DFT results

Within revPBE+D3(BJ), wurtzite InN (P63mc) (+4.5% biaxial strain in the (0001) plane) is found to have a volume of 17 Å3/atom. When unstrained InN (P63mc) is measured, the volume is 15.39 Å³/atom (diffraction). half-Heusler LiMgAs was studied in DFT (LDA), where its volume equals 19 Å3/atom. Within PET-OMAD-S (machine-learned potential), L12 ZrAl3 (No. 221) is found to have a volume of 17 Å3/atom. As measured, ZrAl3 (I4/mmm) has a volume of 17.34 Å³/atom (diffraction). cubic diamond (C) was studied in DFT-r2SCAN, where its volume equals 6 Å3/atom. When it is measured, the volume is 5.67 Å³/atom (293 K, diffraction). Cd2SSe (P-4m2) (+2% uniaxial strain along [001]) was studied in DFT-PBEsol, where its volume equals 27 Å3/atom. AlB2-type TiB2 (P6/mmm) (at 1.5 GPa) was studied in DFT-PBE, where its volume equals 9 Å3/atom. Experiment gives TiB2 (P6/mmm) at ambient pressure a volume of 8.59 Å³/atom (diffraction). Within DFT-r2SCAN, elpasolite Cs2AgBiBr6 (at 3 GPa) is found to have a volume of 33 Å3/atom. CdI2-type PdTe2 (at 2 GPa) was studied in DFT-PBEsol, where its volume equals 23 Å3/atom. In the lab, PdTe2 (P-3m1) at ambient pressure shows a volume of 23.90 Å³/atom (113 K, diffraction).